Calculated properties

Task: estimate the rMGGAC result for SbGaO2Se (P4mm).
Answer: direction-averaged hole mass mh (harmonic mean) 0.704 m_e

Q: What does PET-OMAD-S (machine-learned potential) give for In2Al4P3Bi3 (#156)?
A: The frequency of the lowest Γ-point optical mode (negative values denote imaginary frequencies) is 17.89 cm-1.

Task: estimate the DFT (PBEsol) result for ZnInPTe (R3m).
Answer: heat of formation -0.30 eV atom⁻¹

Task: estimate the PET-OMat-S (machine-learned potential) result for CoFe (C2/m) (+3% biaxial strain in the (001) plane, other dimensions held).
Answer: E(ε) − E(0) 1.980 meV per atom and average in-plane normal stress (+ tensile, − compressive) -1.736 GPa

Q: What does rVV10 give for C6H16Al2Cl4N2 (#2) (at 1 GPa)?
A: The mean atomic volume is 10.4 Å³/atom.

Task: estimate the GAM result for ZrHf2SiS8 (#111).
Answer: median photon energy of the optical transitions 4.128 eV

Task: estimate the RPA@r2SCAN result for TeAsI (#12).
Answer: heat of formation -0.20 eV atom⁻¹

Task: estimate the DFT (LDA) result for MoW3S8 (#44) (-3% biaxial strain parallel to (010)).
Answer: direction-averaged hole mass mh (harmonic mean) 0.858 m_e

Task: estimate the SOGGA11 result for Zn4Pd6SnPb (C2/m) (on the lattice of Mg4Pd6SnPb).
Answer: density of states within about 0.4 eV of the Fermi energy 0.412 states/eV per atom

Q: What does hybrid DFT (HSE06) give for Zn2BaAs2 (#164) (-2% biaxial strain parallel to (0001))?
A: The calculated electronic band gap is 0.71 eV.
As measured, unstrained Zn2BaAs2 (tetragonal ThCr2Si2-type (beta), I4/mmm) has a band gap of 0.23 eV (ceramic, four-probe dc conductivity).

Q: What does HSE06+D3 give for PtSnZrS6 (#156) ((0001)-plane biaxial strain: +1%, cell clamped out of plane)?
A: The calculated minimum vertical band gap is 2.034 eV, the E(ε) − E(0) is 2.463 meV per atom and the average in-plane normal stress (+ tensile, − compressive) is 1.894 GPa.

Q: What does r2SCAN+D3(BJ) give for VHf2S2Se4 (#164) (+1.6% axial strain along [0001] at fixed cross-section)?
A: The density of states within about 0.2 eV of the Fermi energy is 0.233 states/eV per atom, the spin polarization ratio near the Fermi energy is 78.01 %, the largest on-site spin moment is 1.415 Bohr magnetons, the E(ε) − E(0) is 0.563 meV per atom and the uniaxial normal stress (compression negative) is 0.509 GPa.

Task: estimate the MS0 result for Pb2SrBr6 (#166) (remark: doubtful: it includes the strain energy of another functional's geometry).
Answer: heat of formation -1.43 eV atom⁻¹

Q: What does SOGGA give for Pt3Nb (#59)?
A: The heat of formation is -0.70 eV atom⁻¹.

Task: estimate the DFT (r2SCAN) result for CsRbLi2SiO4 (P-1).
Answer: mean atomic volume 14.9 Å³/atom

Task: estimate the DFT (r2SCAN) result for AlCr2V3 (#123).
Answer: heat of formation -0.06 eV atom⁻¹

Q: What does PET-OMAD-S (machine-learned potential) give for Zn2PN3 (#36) (+1.2% strain applied along the [100] axis)?
A: The mean atomic volume is 10.5 Å³/atom.

Q: What does SOGGA11-X give for PbZn3S2Se2 (Cmm2)?
A: The calculated minimum vertical band gap is 4.309 eV.

Task: estimate the DFT (PBEsol) result for SnAuYS3 (#63).
Answer: calculated electronic band gap 0.62 eV

Task: estimate the DFT (r2SCAN) result for CdAg2AuSc4 (#166) (+1% strain applied along the [0001] axis).
Answer: density of states within about 0.2 eV of the Fermi energy 0.723 states/eV per atom, E(ε) − E(0) 0.893 meV per atom and uniaxial normal stress (compression negative) 1.339 GPa

Q: What does DFT (r2SCAN) give for MoV2O8 (#35) (-1.5% strain applied along the [100] axis)?
A: The mean atomic volume is 13.0 Å³/atom.
Measurements on unstrained MoV2O8 (Cmm2) find a volume of 13.18 Å³/atom (diffraction).

Q: What does evGW0@r2SCAN give for Ga2MgO4 (#62)?
A: The calculated minimum vertical band gap is 5.606 eV.

Task: estimate the HSE06+D3 result for C14H24Ge2 (#12).
Answer: cell length a 14.10 Å, lattice parameter b 10.61 Å, c 5.610 Å, D_calc 1.400 g/cm³, average nearest-neighbour interatomic distance 1.135 Å and lattice angle β of the conventional cell 107.3 degrees

Q: What does r2SCAN+D3(BJ)-ATM+SOC give for LiBSe2 (#122)?
A: The mean atomic volume is 17.5 Å³/atom.

Q: What does DFT (r2SCAN) give for GaAgSe2 (#40)?
A: The density of states within about 0.4 eV of the Fermi energy is 0.144 states/eV per atom and the total energy with respect to the I-42d-ordered phase is 78.25 meV per atom.

Task: estimate the PET-OMat-S (machine-learned potential) result for SnCdZn6Ca8 (#65).
Answer: heat of formation -0.32 eV atom⁻¹

Task: estimate the TASK result for WMn3O6 (#148) (-1% strain applied along the [11-20] axis) (remark: not the ground state).
Answer: largest on-site spin moment 4.594 Bohr magnetons
When unstrained WMn3O6 (Ni3TeO6-type, R3) is measured, the ordered moment is 4.4 μB (for Mn, 5 K, neutron powder diffraction).

Task: estimate the DFT (r2SCAN) result for VPdSi (Pnma) (remark: doubtful).
Answer: heat of formation -0.54 eV atom⁻¹

Q: What does DFT (PBEsol) give for ZnKRbSe (#216)?
A: The frequency of the lowest Γ-point optical mode (negative values denote imaginary frequencies) is 45.96 cm-1.

Q: What does GFN1-xTB (tight binding) give for Ge6Si3C (#160)?
A: The mean atomic volume is 21.4 Å³/atom.

Q: What does r2SCAN-L give for PdIr (#141) (using the IrNi cell parameters)?
A: The density of states within about 0.2 eV of the Fermi energy is 0.922 states/eV per atom and the Fermi velocity averaged over the Fermi surface is 4.694 10⁵ m/s.

Task: estimate the PET-OMat-S (machine-learned potential) result for ErP (Fm-3m) (+2.4% biaxial strain in the (110) plane) (remark: not the ground state).
Answer: mean atomic volume 22.9 Å³/atom